Calculated properties

r2SCAN+rVV10 gives Cu2HgSiTe2Se2 (C2) a calculated least direct gap with spin-orbit coupling of 0.17 eV.

r²SCAN gives Ca3Al3TaSi2O14 (P321) a calculated least direct gap with spin-orbit coupling of 5.30 eV.

r²SCAN predicts that TlAs4F13 (I-4) has a calculated least direct gap with spin-orbit coupling of 5.78 eV.

r²SCAN gives Y2GeWO8 (I-4) a calculated least direct gap with spin-orbit coupling of 3.67 eV.

r2SCAN+rVV10 gives SnSr2Se3 (Immm) a calculated least direct gap with spin-orbit coupling of 1.60 eV.

r2SCAN+rVV10 gives ThBa2S6 (P42/nmc) a calculated least direct gap with spin-orbit coupling of 1.56 eV. In the lab, it shows a band gap of 2.46 eV (optical measurement).

r2SCAN+rVV10 predicts that Sr2SiTe2S2 (P21/m) has a calculated least direct gap with spin-orbit coupling of 1.65 eV.

r2SCAN+rVV10 gives WMoSeS3 (P3m1) a calculated least direct gap with spin-orbit coupling of 0.90 eV.

r²SCAN gives InBiLa2O7 (Imma) a calculated least direct gap with spin-orbit coupling of 1.39 eV.

r2SCAN+rVV10 predicts that lithium iodide (P63mc) has a calculated least direct gap with spin-orbit coupling of 4.71 eV. Experimentally, LiI (P63mc) has an optical gap of 6.12 eV (film, exciton spectrum).

r2SCAN+rVV10 gives Pt2KSe3 (R-3m) a calculated least direct gap with spin-orbit coupling of 0.89 eV.

r2SCAN+rVV10 gives HgZn3Se4 (Pmn21) a calculated least direct gap with spin-orbit coupling of 1.02 eV.

r2SCAN+rVV10 predicts that SnP2S6 (R3) has a calculated least direct gap with spin-orbit coupling of 1.73 eV.

r2SCAN+rVV10 predicts that tetragonal TlS (I4/mcm) has a calculated least direct gap with spin-orbit coupling of 0.96 eV. As measured, TlS (TlS II, α-NaFeO2 type, R-3m) has an optical gap of 1.0 eV (298 K, high-pressure phase retained at ambient pressure, uncertainty 0.1 eV, optical absorption).

r²SCAN predicts that HfGeB2O6 (R-3) has a calculated least direct gap with spin-orbit coupling of 4.12 eV.

r2SCAN+rVV10 predicts that Sn2P2Se6 (P21/c) has a calculated least direct gap with spin-orbit coupling of 1.48 eV. Measurements on it find a band gap of 1.73 eV (single crystal).

r²SCAN predicts that CaSnC2O6 (R-3) has a calculated least direct gap with spin-orbit coupling of 3.98 eV.

r2SCAN+rVV10 predicts that Ga2TeS4 (I4/m) has a calculated least direct gap with spin-orbit coupling of 2.31 eV.

r²SCAN predicts that Hf2N2Se (P63/mmc) has a calculated least direct gap with spin-orbit coupling of 2.17 eV.

r²SCAN predicts that Sr2HfO4 (P42/ncm) has a calculated least direct gap with spin-orbit coupling of 4.41 eV.

r2SCAN+rVV10 predicts that AuYSe2 (Pmn21) has a calculated least direct gap with spin-orbit coupling of 1.38 eV.

r²SCAN predicts that BiGeF7 (P21) has a calculated least direct gap with spin-orbit coupling of 4.66 eV.

r²SCAN predicts that iridium sesquisulfide (Pbcn) has a calculated least direct gap with spin-orbit coupling of 1.08 eV.

r2SCAN+rVV10 gives cesium magnesium iodide (P63/mmc) a calculated least direct gap with spin-orbit coupling of 3.59 eV. As measured, CsMgI3 (P63/mmc) has a band gap of 4.8 eV (CsNiCl3 type, approximate value).

r²SCAN gives AlGaTeO6 (P42nm) a calculated least direct gap with spin-orbit coupling of 2.54 eV.

r2SCAN+rVV10 predicts that HgAg2GeSe2S2 (C2) has a calculated least direct gap with spin-orbit coupling of 0.50 eV.

r²SCAN predicts that WYN3 (Cmcm) has a calculated least direct gap with spin-orbit coupling of 1.83 eV.

r²SCAN gives Al2SnB2O6F2 (I41/amd) a calculated least direct gap with spin-orbit coupling of 4.70 eV.

r²SCAN predicts that double perovskite LiBa2ReO6 (Fm-3m) has a calculated least direct gap with spin-orbit coupling of 2.33 eV.

r²SCAN predicts that Tl6TeO6 (R-3) has a calculated least direct gap with spin-orbit coupling of 2.07 eV.

r2SCAN+rVV10 gives P2TeSe6 (R3) a calculated least direct gap with spin-orbit coupling of 1.41 eV.

r2SCAN+rVV10 predicts that Zn3Te2Se (Cc) has a calculated least direct gap with spin-orbit coupling of 1.51 eV.